Simulation summary

ordered Ta0.5Nb0.5P [R-3m] by MACE-MPA-0 (machine-learned potential) (remark: without LO-TO splitting) → top zone-centre optical mode 365 cm^-1
sodium peroxide (NaO) [P42/mmc] by LDA (remark: without LO-TO splitting) → top zone-centre optical mode 437 cm^-1 [measured: NaO (P-62m): highest zone-centre phonon 793 cm⁻¹ (powder, Raman spectroscopy)]
Ag2Mg [Fd-3m], fixed MgCu2 cell by PET-MAD-S 1.6 (machine-learned potential) (remark: without LO-TO splitting) → top zone-centre optical mode 461 cm^-1
CoPtFe2 [Pmmm] by EAM (force field) (remark: without LO-TO splitting) → top zone-centre optical mode 281 cm^-1
Sn2HfTiO6 [I4mm] by PBEsol (remark: without LO-TO splitting) → top zone-centre optical mode 812 cm^-1
Ru5Pt [P-6m2] by MACE-MPA-0 (machine-learned potential) (remark: without LO-TO splitting) → top zone-centre optical mode 221 cm^-1
ordered CdS0.5Se0.5 [P-4m2] by LDA (remark: without LO-TO splitting) → top zone-centre optical mode 264 cm^-1
hexagonal cadmium selenide by PBEsol (remark: without LO-TO splitting) → top zone-centre optical mode 184 cm^-1
1T-hafnium diselenide [P-3m1] by MACE-MPA-0+D3(BJ) (machine-learned potential) (remark: without LO-TO splitting) → top zone-centre optical mode 212 cm^-1
aurostibite (gold diantimonide) by r2SCAN (remark: without LO-TO splitting) → top zone-centre optical mode 164 cm^-1
cupric oxide (CuO) [P42/mmc], -1.2% axial strain in the [001] direction by PBE (remark: without LO-TO splitting) → top zone-centre optical mode 537 cm^-1 [measured: unstrained CuO (monoclinic (tenorite), C2/c): highest zone-centre phonon 625 cm⁻¹ (powder, 300 K, Raman spectroscopy)]
Ti2MnOs [Fm-3m] by PBE (remark: without LO-TO splitting) → top zone-centre optical mode 293 cm^-1
Hf4S7Se [P3m1] by PET-MAD-S 1.6+D3(BJ) (machine-learned potential) (remark: without LO-TO splitting) → top zone-centre optical mode 328 cm^-1
rock salt vanadium carbide, at a pressure of 15 GPa by PBEsol (remark: without LO-TO splitting) → top zone-centre optical mode 620 cm^-1
PbAl2BaO6 [R32] by SevenNet-l3i5+D3(BJ) (machine-learned potential) (remark: without LO-TO splitting) → top zone-centre optical mode 728 cm^-1
Pb3CGe2 [Cm] by PET-MAD-S 1.6 (machine-learned potential) (remark: without LO-TO splitting) → top zone-centre optical mode 447 cm^-1
yttrium orthoaluminate (YAlO3) [R32] by r2SCAN (remark: without LO-TO splitting) → top zone-centre optical mode 716 cm^-1
ordered Ge0.5Si0.5O2 [P2], -1% axial strain in the [001] direction by PBEsol (remark: without LO-TO splitting) → top zone-centre optical mode 1086 cm^-1
BiRuO3 [R3m] by MACE-MPA-0 (machine-learned potential) (remark: without LO-TO splitting) → top zone-centre optical mode 552 cm^-1
Mo2WSi6 [C222], under uniaxial strain of -4.5% in the [010] direction, other dimensions fixed by PET-OMAD-S (machine-learned potential) (remark: without LO-TO splitting) → top zone-centre optical mode 452 cm^-1
InBAsSb [R3m] by PET-MAD-S 1.6 (machine-learned potential) (remark: doubtful: it relaxed to a cell whose proportions differ from the given one's by over 8%; without LO-TO splitting) → top zone-centre optical mode 643 cm^-1
MnLi2N2 [P-3m1], +1.5% axial strain in the [1-100] direction by r2SCAN (remark: without LO-TO splitting) → top zone-centre optical mode 681 cm^-1
1T-tantalum diselenide, -1.5% (0001) biaxial strain by PBE+D3(BJ) (remark: without LO-TO splitting) → top zone-centre optical mode 274 cm^-1
AlAgSSe [R3m] by r2SCAN+D3(BJ) (remark: without LO-TO splitting) → top zone-centre optical mode 556 cm^-1